Computed values

triclinic CuWO4 | MACE-MPA-0 (machine-learned potential) (remark: not the ground state; without LO-TO splitting) | ω_max(Γ): 783 1/cm [experiment: highest zone-centre phonon = 906 cm⁻¹ (single crystal, Raman scattering)]
B2NP [P3m1], +1.5% biaxial strain in the (11-20) plane | GFN1-xTB (tight binding) | strain energy: 6.936 meV/atom | mean biaxial stress (tension positive): 7.976 GPa
LaNi2Mg [R-3m], constrained to the LaNi2In lattice | optB88-vdW | D(E) averaged from about 0.2 eV below to about 0.2 eV above E_F: 0.633 states/eV per atom | average band velocity magnitude at E_F: 3.551 10⁵ m/s
BeHg2ZnS4 [P3m1] | MS-PBEl (remark: doubtful: it includes the strain energy of another functional's geometry) | formation enthalpy: -0.39 eV per atom
In3GaAl2N6 [P3m1] | optPBE-vdW | bulk modulus K: 144 GPa
CsKTe [P4_2/mmc] | DFT-PBEsol | cell volume per atom: 50.9 Å^3/atom
Zn2SSe [P3m1], at 2 GPa | DFT-r2SCAN | a-axis length: 3.866 Å | lattice parameter c: 6.357 Å | density: 4.880 g cm⁻³ | average nearest-neighbor distance ⟨d_NN⟩: 2.343 Å | shortest S–neighbor distance in the first coordination shell: 2.313 Å | distance from S to its farthest first-shell neighbor: 2.345 Å
Ba4SrAu2S2O6 [C2/m] | DFT-r2SCAN | average distance from O to the nearest atom: 2.048 Å | average distance from S to the nearest atom: 2.347 Å
Nb2Cu3Ag [P-6m2] | MACE-MPA-0 (machine-learned potential) | formation enthalpy: 0.13 eV per atom
CaCuAg [Imma] | DFT-HSE06 (remark: doubtful: it includes the strain energy of another functional's geometry) | formation enthalpy: -0.12 eV per atom
CsRb3TlBr5 [P1] | DFT-PBEsol | bulk modulus K: 14 GPa
La3Tl3SeS2Te3 [Cm] | DFT-r2SCAN (remark: doubtful) | effective mass of electrons: 1.08 m0